DFT results

When ordered Sn0.1Si0.9 in I-4, no. 82 is calculated with DFT (PBEsol), the theoretical bandgap is 0.5 eV.
When Mo2W in Fmmm, no. 69 (+1.5% isotropic strain within the (001) plane) is calculated with RPBE, the theoretical bandgap is 0.0 eV.
We ran mBJ on Cu2SrB2O6 in I4/mcm, no. 140 (+2% isotropic strain within the (100) plane) (remark: not the ground state) and found that its theoretical bandgap is 2.8 eV.
When B2NP in P3m1, no. 156 (+1% axial strain along [1-100] at fixed cross-section) is calculated with B3PW91, the theoretical bandgap is 1.7 eV.
When ScN (rock salt, Fm-3m) is measured, the band gap is 1.2 eV (ARPES). When ScN in P63/mmc, no. 194 is calculated with DFT-LDA, the theoretical bandgap is 0.2 eV.
We ran PBE+D3(BJ) on BiSb7Te12 in R3m, no. 160 (-1% isotropic strain within the (0001) plane) and found that its theoretical bandgap is 0.0 eV.
We ran HSE06@PBE on ZnCdGe4O10 in Amm2, no. 38 and found that its theoretical bandgap is 3.2 eV.
We ran GFN1-xTB (tight binding) on TiSi7C8 in P3m1, no. 156 (-1.5% isotropic strain within the (0001) plane) and found that its theoretical bandgap is 0.2 eV.
In experiments on unstrained TiO2 (rutile, P42/mnm), the band gap is 3.05 eV (298 K). We ran DFT (PBEsol) on rutile TiO2 in P42/mnm, no. 136 (-3% isotropic strain within the (001) plane) and found that its theoretical bandgap is 1.8 eV.
When Co2IrTi in P4/mmm, no. 123 (-0.5% isotropic strain within the (110) plane) is calculated with optB88-vdW, the theoretical bandgap is 0.0 eV.
Experimentally, Mg0.5Zn0.5O (alloy) has a band gap of 4.5 eV (film). When ordered Mg0.5Zn0.5O in R3m, no. 160 is calculated with HSE06@PBE, the theoretical bandgap is 3.5 eV.
Experimentally, TaYO4 (phase not stated) has an optical gap of 5.1 eV (absorbance spectrum). When TaYO4 in I-4m2, no. 119 is calculated with GW (G0W0@PBEsol), the theoretical bandgap is 4.2 eV.
We ran PBE+D3(BJ) on Mo4S3Se5 in P3m1 and found that its theoretical bandgap is 0.6 eV.
When Zr2PbBaO6 in Cm, no. 8 is calculated with mBJ, the theoretical bandgap is 4.4 eV.
In experiments on GeTe (amorphous), the optical gap is 0.52 eV (298 K, photon energy where absorption coefficient is 100 cm-1). We ran DFT (PBEsol) on cubic GeTe and found that its theoretical bandgap is 0.2 eV.
We ran DFT (PBEsol) on a two-dimensional crystal of ZrSe2 and found that its theoretical bandgap is 0.3 eV.